r2SCAN predicts that ordered Sn<sub>0.25</sub>Ge<sub>0.75</sub>Te [Cm] has a computed direct band gap of 0.634 eV.
LDA (VWN) gives TiOF2 [P4/mmm] a computed direct band gap of 2.115 eV.
HSE06@PBE gives Al<sub>2</sub>TaNbO<sub>8</sub> [Cm] (under biaxial strain of +1.5% in the (001) plane) a computed direct band gap of 5.813 eV.
r2SCAN gives KScSn2O6 [Amm2] a computed direct band gap of 2.821 eV.
PBEsol gives lithium hexafluorophosphate (LiPF<sub>6</sub>) [R-3] (under biaxial strain of +3% in the (0001) plane) a computed direct band gap of 7.460 eV.
revPBE predicts that ordered Ge<sub>1.5</sub>Si<sub>1.5</sub>N<sub>4</sub> [R3] has a computed direct band gap of 3.291 eV.
HSE06@PBE gives PbFBr [P4/nmm] a computed direct band gap of 3.155 eV.
GW (G0W0 from PBE) predicts that zinc-blende aluminum monophosphide [F-43m] (uniaxial [110] strain of +1.6%, laterally clamped) has a computed direct band gap of 3.924 eV. In experiments on unstrained AlP (zincblende, F-43m), the smallest direct gap is 3.62 eV (300 K, excitonic gap, photoluminescence).
PBEsol0 predicts that Cd<sub>2</sub>Ti<sub>2</sub>P<sub>3</sub>Cl<sub>3</sub> [C2/m] (P = 6 GPa) has a computed direct band gap of 1.868 eV.
PBEsol gives Ge<sub>3</sub>Hf<sub>3</sub>N<sub>8</sub> [P-6] (under biaxial strain of -1% in the (0001) plane) a computed direct band gap of 1.507 eV.
HSE06 gives LuYO<sub>3</sub> [P3m1] (+2% (0001) biaxial strain, out-of-plane dimension fixed) a computed direct band gap of 5.836 eV.
PBE predicts that a nanosheet of gallium mononitride (GaN) has a computed direct band gap of 2.502 eV.
GW (G0W0 from PBE) gives cooperite (platinous sulfide) (+1.8% shear deformation between [110] and [001]) a computed direct band gap of 1.330 eV. Experiment gives unstrained PtS (P42/mmc) an optical gap of 0.8 eV (300 K, direct).
PBE0 gives cubic lead titanium oxide [Pm-3m] (initialized in Pm-3m symmetry) a computed direct band gap of 3.472 eV.
PBE gives YAgOS [I-4m2] (P = 6 GPa) (remark: doubtful: the gap is so narrow that the bands may be crossed or inverted) a computed direct band gap of 1.192 eV.
HSE06@PBE predicts that ordered GaTe<sub>0.25</sub>Se<sub>0.75</sub> [P3m1] has a computed direct band gap of 1.095 eV.
HSE06@PBE gives SnS<sub>2</sub>O<sub>6</sub> [Pa-3] (using the SnSe<sub>2</sub>O<sub>6</sub> cell parameters) a computed direct band gap of 3.240 eV.
PBE0@PBE predicts that β-Ge3N4 [P63/m] has a computed direct band gap of 4.014 eV.
PBE gives CaGaGeH [P3m1] (under biaxial strain of -1% in the (0001) plane) a computed direct band gap of 0.968 eV.
HSE06@PBE gives InAlB2N4 [Pm] (+3% biaxial strain in the (010) plane) a computed direct band gap of 1.433 eV.
PBEsol gives BaMgHfTiO<sub>6</sub> [F-43m] a computed direct band gap of 1.590 eV.
HSE06 predicts that TlRbH<sub>2</sub> [P4/mmm] has a computed direct band gap of 1.699 eV.
WC predicts that MgZn3O4 [Cm] has a computed direct band gap of 1.260 eV. In the lab, MgZn3O4 (alloy, P63mc) shows a band gap of 3.83 eV (film, optical absorption).
r2SCAN predicts that matlockite-type SrFCl (under biaxial strain of -1.2% in the (001) plane) has a computed direct band gap of 6.516 eV.
GW (G0W0 from PBE) gives ordered Si<sub>0.5</sub>Ge<sub>0.5</sub> [Pmma] a computed direct band gap of 1.085 eV.
HSEsol predicts that Pb2Ta2O7 [Fd-3m] (on the lattice of Cd2Ta2O7) has a computed direct band gap of 2.368 eV.
BLYP predicts that lead monotelluride (PbTe) [P6<sub>3</sub>/mmc] has a computed direct band gap of 1.188 eV. When PbTe (rocksalt, Fm-3m) is measured, the smallest direct gap is 0.32 eV (300 K).
GLLB-SC predicts that cesium thallium trichloride (CsTlCl<sub>3</sub>) [Fm-3m] (under biaxial strain of -2% in the (001) plane) has a computed direct band gap of 1.983 eV.
GW (G0W0 from PBEsol) predicts that Sc3InN4 [P-43m] (+1% biaxial strain in the (111) plane) has a computed direct band gap of 2.869 eV.
GW (G0W0 from PBE) predicts that BaAl2TiO6 [P4/mmm] has a computed direct band gap of 1.768 eV.
HSEsol+SOC predicts that ordered Sc<sub>0.5</sub>In<sub>0.5</sub>N [R-3m] (+1.5% axial strain in the [0001] direction) has a computed direct band gap of 3.243 eV.
GW (G0W0 from PBE) predicts that ScAl3N4 [Pm-3m] (+3% uniaxial strain along [110], other dimensions held) has a computed direct band gap of 3.276 eV.